Simulation summary

Ta₅Pd (#12) by HSE06 → theoretical bandgap energy 0.00 eV
WTe₃ (#63), +1.8% shear deformation between [001] and [100] by HSE06 → theoretical bandgap energy 0.00 eV
Ti₄RhCo₃ (#123), lattice fixed to that of Sc₄RhCo₃ by PBEsol → theoretical bandgap energy 0.00 eV
VPtSe₂Te₂ (#164), lattice fixed to that of TaPtSe₂Te₂ by HLE17 → theoretical bandgap energy 0.00 eV
Ba6Re2N6O (R-3) by BLYP → theoretical bandgap energy 0.00 eV
Ag₂MgSiO₄ (#82), 6 GPa by optB88-vdW → theoretical bandgap energy 0.83 eV
Fe3Cu (Pmm2) by PBEsol → theoretical bandgap energy 0.00 eV
GeSi13 (Cm), at 1.5 GPa by HSE06@PBE → theoretical bandgap energy 1.09 eV
Mn₅Ta (#189) by WC → theoretical bandgap energy 0.00 eV
tetragonal tungsten bronze K₃Li₂Nb₅O₁₅ (#127) by HISS → theoretical bandgap energy 3.79 eV [expt.: K3Li2Nb5O15 (P4bm): band gap = 3.2 eV (298 K)]
Au2InBi (P4/mmm) by HSEsol → theoretical bandgap energy 0.00 eV
Pb₉Sb₈S₂₁ (#15), +1.12% shear deformation between [100] and [010] by HSE06 → theoretical bandgap energy 2.23 eV [expt.: unstrained Pb9Sb8S21 (C2/c): band gap = 1.5 eV (powder, diffuse reflectance absorption edge)]
Sn2S3Te (P3m1) by HSE06 → theoretical bandgap energy 0.00 eV
InSiGe₂C₃N (#6) by optB86b-vdW → theoretical bandgap energy 1.95 eV
SrPtAu4 (P-6m2), on the lattice of SrPtCu4 by PBEsol+SOC → theoretical bandgap energy 0.00 eV
NpCr2Ge2 (I4/mmm) by HSE06 → theoretical bandgap energy 0.00 eV